Computed values

chromium vanadate in I41md | r2SCAN+U | density 4.72 g/cm³ | ΔE vs. competing phases 51 meV per atom
Li2BaHfSi2O8 in C2/m | HSE06 | total magnetic moment per atom 0.00 μB per atom
Ra4Sr2Bi2O11 in I4/mmm | r2SCAN | volume 18.3 A^3/atom
Lu5YCr2O12 in P1 | r2SCAN+U | density 8.13 g/cm³ | ΔE vs. competing phases 17 meV per atom
half-Heusler MnNiSb | the calculation of magnetocrystalline anisotropy (cubic symmetry alone, to second order) | K (self-consistent r2SCAN+SOC) 0.00 MJ/m³ | self-consistent r2SCAN magnetic anisotropy energy per magnetic atom 0.000 meV | μ0H_a (r2SCAN, self-consistent) 0.0 T | upper bound on the magnetic energy product calculated self-consistently with r²SCAN 0 kJ/m³ | hardness parameter κ from self-consistent r2SCAN calculations 0.00
cubic CsPbCl3 in Pm-3m | r2SCAN | volume 36.5 A^3/atom [measured: volume 35.22 Å³/atom (diffraction)]
indium(I) iodide in Cmcm | r2SCAN+rVV10 | density 5.58 g/cm³ | ΔE vs. competing phases -50 meV per atom | atomization energy per atom 2.57 eV atom⁻¹ [measured: density 5.32 g/cm³, cohesive energy 2.35 eV per atom]
RbAl(SeO4)2 in C2/m | r2SCAN | volume 16.2 A^3/atom
TaSbO3 in F-43m | HSE06 | theoretical smallest valence-to-conduction band separation at the same k-point 1.34 eV
nickel oxyhydroxide in Fdd2 | r2SCAN | total magnetic moment per atom 0.25 μB per atom
MgNiZn2 in F-43m | r2SCAN | total magnetic moment per atom 0.00 μB per atom
Eu2HF3 in P21/m | r2SCAN | theoretical electronic band gap 1.09 eV
hexagonal Laves phase ScRu2 | r2SCAN | E_f -0.40 eV atom⁻¹
K2Ni3S4 in Fddd, start: r²SCAN | GW (G0W0@r2SCAN) | theoretical electronic band gap 1.52 eV
O3-potassium chromium disulfide | HSE06 | theoretical electronic band gap 2.50 eV
ScAsO3 in R-3 | r2SCAN+rVV10 | E_f -2.56 eV atom⁻¹